Computed values

| formula | space group | system | measured | functional | remark | result |
|---|---|---|---|---|---|---|
| hexagonal ReMo3S6Se2 | No. 187 | [1-100] axis strained uniaxially by +1.5% | - | PBE+D3(BJ) | - | lattice parameter a 3.225 Å; cell parameter along the c axis 24.25 Å; theoretical density 6.328 g/cm³; average nearest-neighbor distance ⟨d_NN⟩ 2.419 Å; shortest Re–X distance (X in the first shell) 2.386 Å; longest center-to-vertex distance in the Re coordination polyhedron 2.391 Å |
| monoclinic Sn3GeSi2N8 | No. 6 | biaxially strained by +1.5% in the (001) plane | - | GGA-PBE | - | lattice parameter a 8.409 Å; b-axis lattice constant 3.251 Å; cell parameter along the c axis 8.309 Å; theoretical density 4.992 g/cm³; average nearest-neighbor distance ⟨d_NN⟩ 1.850 Å; shortest Sn–X distance (X in the first shell) 2.001 Å |
| rhombohedral TiCrCN | No. 160 | - | - | GGA-PBEsol | - | lattice parameter a 2.959 Å; cell parameter along the c axis 14.18 Å; theoretical density 5.833 g/cm³; average nearest-neighbor distance ⟨d_NN⟩ 2.047 Å; shortest N–X distance (X in the first shell) 2.084 Å; longest center-to-vertex distance in the N coordination polyhedron 2.098 Å |
| triclinic cesium strontium bromide | No. 1 | - | - | GGA-PBE | - | lattice parameter a 6.027 Å; b-axis lattice constant 6.028 Å; cell parameter along the c axis 6.028 Å; theoretical density 3.490 g/cm³; average nearest-neighbor distance ⟨d_NN⟩ 3.239 Å |
| hexagonal Cu3PAs | No. 187 | - | - | GGA-PBEsol | - | lattice parameter a 3.802 Å; cell parameter along the c axis 6.758 Å; theoretical density 5.821 g/cm³; average nearest-neighbor distance ⟨d_NN⟩ 2.254 Å |
| ScAgSTe | Pmm2 | - | - | r2SCAN meta-GGA | - | lattice parameter a 4.298 Å; b-axis lattice constant 4.842 Å; cell parameter along the c axis 4.507 Å; theoretical density 5.532 g/cm³; average nearest-neighbor distance ⟨d_NN⟩ 2.576 Å |
| rhombohedral NiCoSi4 | No. 166 | biaxially strained by +3% in the (10-10) plane | - | GGA-PBE | - | lattice parameter a 3.766 Å; cell parameter along the c axis 38.52 Å; theoretical density 4.723 g/cm³; average nearest-neighbor distance ⟨d_NN⟩ 2.322 Å; shortest Co–X distance (X in the first shell) 2.308 Å; longest center-to-vertex distance in the Co coordination polyhedron 2.376 Å |
| hexagonal AlTi4GeC2 | No. 187 | biaxially strained by +2.4% in the (0001) plane | - | GGA-PBE | - | lattice parameter a 3.152 Å; cell parameter along the c axis 13.21 Å; theoretical density 4.604 g/cm³; average nearest-neighbor distance ⟨d_NN⟩ 2.314 Å; shortest Ge–X distance (X in the first shell) 2.774 Å; longest center-to-vertex distance in the Ge coordination polyhedron 3.152 Å |
| tetragonal lanthanum orthovanadate | No. 141 | - | a = 7.457, c = 6.548 Å (powder) | r2SCAN meta-GGA | - | lattice parameter a 7.462 Å; cell parameter along the c axis 6.550 Å; theoretical density 4.623 g/cm³; average nearest-neighbor distance ⟨d_NN⟩ 1.841 Å; shortest La–X distance (X in the first shell) 2.468 Å; longest center-to-vertex distance in the La coordination polyhedron 2.554 Å |
| rhombohedral Cr2ZrHf2N5 | No. 160 | - | - | GGA-PBEsol | - | lattice parameter a 3.116 Å; cell parameter along the c axis 36.77 Å; theoretical density 10.03 g/cm³; average nearest-neighbor distance ⟨d_NN⟩ 2.149 Å; shortest Zr–X distance (X in the first shell) 2.238 Å; longest center-to-vertex distance in the Zr coordination polyhedron 2.270 Å |
| tetragonal NbTaO5 | No. 107 | - | - | GGA-PBE | - | lattice parameter a 5.273 Å; cell parameter along the c axis 9.624 Å; theoretical density 4.392 g/cm³; average nearest-neighbor distance ⟨d_NN⟩ 1.915 Å |
| baddeleyite-type titanium(IV) oxide | - | P = 10 GPa | TiO2 (akaogiite, P21/c) at ambient pressure: density 4.72 g/cm³ | GGA-PBE | - | lattice parameter a 4.751 Å; b-axis lattice constant 4.869 Å; cell parameter along the c axis 4.965 Å; theoretical density 4.684 g/cm³; average nearest-neighbor distance ⟨d_NN⟩ 1.915 Å; shortest interatomic distance involving Ti 1.874 Å |
| cubic Mn2NiTe4 | No. 227 | - | - | GGA-PBE | doubtful | lattice parameter a 11.13 Å; theoretical density 6.543 g/cm³; average nearest-neighbor distance ⟨d_NN⟩ 2.565 Å |
| rhombohedral LaSm | No. 166 | [1-100] axis strained uniaxially by -0.75% | - | GGA-PBE | - | lattice parameter a 3.714 Å; cell parameter along the c axis 18.47 Å; theoretical density 6.499 g/cm³; average nearest-neighbor distance ⟨d_NN⟩ 3.714 Å; shortest Sm–X distance (X in the first shell) 3.714 Å; longest center-to-vertex distance in the Sm coordination polyhedron 3.758 Å |
| tetragonal lead(II) titanate | - | - | a = 3.902, c = 4.156 Å (tetragonal perovskite, single crystal, 298 K, neutron diffraction), density 7.9 g/cm³ (single crystal) | GGA-PBEsol | - | lattice parameter a 3.875 Å; cell parameter along the c axis 4.191 Å; theoretical density 7.997 g/cm³; average nearest-neighbor distance ⟨d_NN⟩ 1.999 Å |
| CuAu-I-type platinum manganese | - | - | a = 2.827 Å (β1, primitive tetragonal, 50 at.% Pt, c/a = 1.298, X-ray diffraction) | GGA-PBEsol | doubtful: the run may have ended in a false, metastable or unconverged electronic or spin state | lattice parameter a 2.743 Å; cell parameter along the c axis 3.692 Å; theoretical density 14.94 g/cm³; average nearest-neighbor distance ⟨d_NN⟩ 2.678 Å; shortest Mn–X distance (X in the first shell) 2.678 Å; longest center-to-vertex distance in the Mn coordination polyhedron 2.743 Å |
| orthorhombic NbVO4 | No. 65 | biaxially strained by +1% in the (010) plane | - | GGA-PBEsol | - | lattice parameter a 6.637 Å; b-axis lattice constant 6.634 Å; cell parameter along the c axis 2.980 Å; theoretical density 5.261 g/cm³; average nearest-neighbor distance ⟨d_NN⟩ 1.982 Å; shortest V–X distance (X in the first shell) 1.974 Å |
| GeSi3O8 | C2 | +2.4% uniaxial strain along [010] | - | GGA-PBEsol | - | lattice parameter a 7.108 Å; b-axis lattice constant 7.281 Å; cell parameter along the c axis 7.024 Å; theoretical density 2.603 g/cm³; average nearest-neighbor distance ⟨d_NN⟩ 1.633 Å; shortest O–X distance (X in the first shell) 1.619 Å |
| monoclinic GeSi2N4 | No. 6 | [100] axis strained uniaxially by +0.5% | - | GGA-PBE | - | lattice parameter a 7.825 Å; b-axis lattice constant 2.983 Å; cell parameter along the c axis 7.812 Å; theoretical density 3.882 g/cm³; average nearest-neighbor distance ⟨d_NN⟩ 1.758 Å; shortest N–X distance (X in the first shell) 1.730 Å |
| orthorhombic AlNi2Er2Ge4 | No. 64 | - | - | GGA-PBE | - | lattice parameter a 5.613 Å; b-axis lattice constant 14.78 Å; cell parameter along the c axis 7.401 Å |
| orthorhombic AlCuNb2 | No. 47 | biaxially strained by +0.5% in the (001) plane | - | r2SCAN meta-GGA | - | lattice parameter a 2.845 Å; b-axis lattice constant 4.038 Å; cell parameter along the c axis 5.513 Å; theoretical density 7.246 g/cm³; average nearest-neighbor distance ⟨d_NN⟩ 2.737 Å; shortest Al–X distance (X in the first shell) 2.757 Å |
| trigonal MoWSe2Te2 | No. 156 | biaxially strained by -1% in the (0001) plane | - | rev-vdW-DF2 | - | lattice parameter a 3.384 Å; cell parameter along the c axis 13.65 Å; theoretical density 8.496 g/cm³; average nearest-neighbor distance ⟨d_NN⟩ 2.607 Å; shortest Se–X distance (X in the first shell) 2.548 Å; longest center-to-vertex distance in the Se coordination polyhedron 2.555 Å |
| tetragonal Pb2RbCsI6 | No. 123 | P = 6 GPa | - | GGA-PBEsol | - | lattice parameter a 5.818 Å; cell parameter along the c axis 11.70 Å; theoretical density 5.846 g/cm³; average nearest-neighbor distance ⟨d_NN⟩ 3.143 Å; shortest Rb–X distance (X in the first shell) 3.962 Å; longest center-to-vertex distance in the Rb coordination polyhedron 4.114 Å |
| monoclinic Co2PtPdO4 | No. 12 | biaxially strained by -1.5% in the (100) plane | - | GGA-PBEsol | - | lattice parameter a 11.99 Å; b-axis lattice constant 2.770 Å; cell parameter along the c axis 4.791 Å; theoretical density 10.18 g/cm³; average nearest-neighbor distance ⟨d_NN⟩ 1.903 Å; shortest Co–X distance (X in the first shell) 1.871 Å |
| monoclinic Al2CuAg | No. 10 | biaxially strained by -1.2% in the (001) plane | - | GGA-PBE | - | lattice parameter a 4.575 Å; b-axis lattice constant 2.864 Å; cell parameter along the c axis 4.970 Å; theoretical density 6.131 g/cm³; average nearest-neighbor distance ⟨d_NN⟩ 2.699 Å; shortest Cu–X distance (X in the first shell) 2.699 Å |
| rhombohedral SnHfCs4Cl12 | No. 166 | biaxially strained by +3% in the (10-10) plane | - | GGA-PBEsol | - | lattice parameter a 7.263 Å; cell parameter along the c axis 36.87 Å; theoretical density 3.623 g/cm³; average nearest-neighbor distance ⟨d_NN⟩ 2.709 Å; shortest Sn–X distance (X in the first shell) 2.446 Å; longest center-to-vertex distance in the Sn coordination polyhedron 2.456 Å |
| hexagonal ordered W0.75Mo0.25Se2 | No. 187 | - | - | rev-vdW-DF2 | - | lattice parameter a 3.302 Å; cell parameter along the c axis 26.16 Å; theoretical density 8.599 g/cm³; average nearest-neighbor distance ⟨d_NN⟩ 2.544 Å; shortest W–X distance (X in the first shell) 2.546 Å; longest center-to-vertex distance in the W coordination polyhedron 2.546 Å |
| orthorhombic CrTi2N3 | No. 71 | biaxially strained by +0.8% in the (001) plane | - | GGA-PBEsol | - | lattice parameter a 2.981 Å; b-axis lattice constant 4.210 Å; cell parameter along the c axis 8.730 Å; theoretical density 5.751 g/cm³; average nearest-neighbor distance ⟨d_NN⟩ 2.062 Å; shortest Cr–X distance (X in the first shell) 2.065 Å |
| Heusler TiFe2Sn | Fm-3m | - | a = 6.068 Å (diffraction) | r2SCAN meta-GGA | - | lattice parameter a 5.995 Å; theoretical density 8.580 g/cm³; average nearest-neighbor distance ⟨d_NN⟩ 2.596 Å; shortest Ti–X distance (X in the first shell) 2.596 Å; longest center-to-vertex distance in the Ti coordination polyhedron 2.596 Å |
| rhombohedral MnFe2AsO6 | No. 146 | - | - | PBE+U | - | lattice parameter a 5.225 Å; cell parameter along the c axis 13.74 Å |
| tetragonal ordered HgSe0.25Te0.75 | No. 121 | - | - | r2SCAN meta-GGA | - | lattice parameter a 6.484 Å; cell parameter along the c axis 12.95 Å; theoretical density 7.710 g/cm³; average nearest-neighbor distance ⟨d_NN⟩ 2.758 Å |
| alpha-cristobalite germanium(IV) oxide | No. 92 | - | a = 4.99, c = 7.06 Å (α-cristobalite type); GeO2 (amorphous): density 3.604 g/cm³ | GGA-PBEsol | - | lattice parameter a 4.981 Å; cell parameter along the c axis 7.185 Å; theoretical density 3.899 g/cm³ |